Calculated properties

We ran r²SCAN on MgHg3S2Te2 (R3m) (+1% biaxial strain in the (0001) plane) (remark: without LO-TO splitting) and found that its highest-frequency Γ mode without LO–TO splitting is 272 cm-1.
We ran EAM (force field) on intermetallic PtPd6Cu (Fm-3m, No. 225) (remark: without LO-TO splitting) and found that its highest-frequency Γ mode without LO–TO splitting is 234 cm-1.
We ran PET-OMAD-S (machine-learned potential) on B1 N3 Sc2 (C2/m, No. 12) (remark: without LO-TO splitting) and found that its highest-frequency Γ mode without LO–TO splitting is 1038 cm-1.
We ran N12 on the copper indium gallium telluride Cu2InGaTe4 (I-42m, No. 121) (+1% biaxial strain in the (001) plane) (remark: without LO-TO splitting) and found that its highest-frequency Γ mode without LO–TO splitting is 208 cm-1.
We ran PBEsol on As2 Bi4 Ga1 In5 (C2, No. 5) (remark: without LO-TO splitting) and found that its highest-frequency Γ mode without LO–TO splitting is 205 cm-1.
When Sc2InAlN4 (P3m1) is calculated with PBEsol (remark: without LO-TO splitting), the highest-frequency Γ mode without LO–TO splitting is 719 cm-1.
We ran PBEsol on Au4 S1 Se2 Te1 Tl4 (Imm2, No. 44) (remark: without LO-TO splitting) and found that its highest-frequency Γ mode without LO–TO splitting is 319 cm-1.
When intermetallic YPdIn (P-62m, No. 189) is calculated with r²SCAN (remark: without LO-TO splitting), the highest-frequency Γ mode without LO–TO splitting is 169 cm-1.
We ran HISS on intermetallic TaRuCoZn (F-43m, No. 216) (remark: without LO-TO splitting) and found that its highest-frequency Γ mode without LO–TO splitting is 271 cm-1.
We ran LDA on Pb2 S3 Se3 Ti1 (P3m1, No. 156) (remark: without LO-TO splitting) and found that its highest-frequency Γ mode without LO–TO splitting is 284 cm-1.
When the vanadium gold copper carbide V4AuCuC2 (P-6m2, No. 187) is calculated with PET-MAD-S 1.6 (machine-learned potential) (remark: without LO-TO splitting), the highest-frequency Γ mode without LO–TO splitting is 717 cm-1.
We ran r²SCAN on kesterite CZTSe (-1% uniaxial strain along [001]) (remark: without LO-TO splitting) and found that its highest-frequency Γ mode without LO–TO splitting is 226 cm-1. Measurements on unstrained Cu2ZnSnSe4 (I-4) find a highest zone-centre phonon of 236 cm⁻¹ (powder, Raman).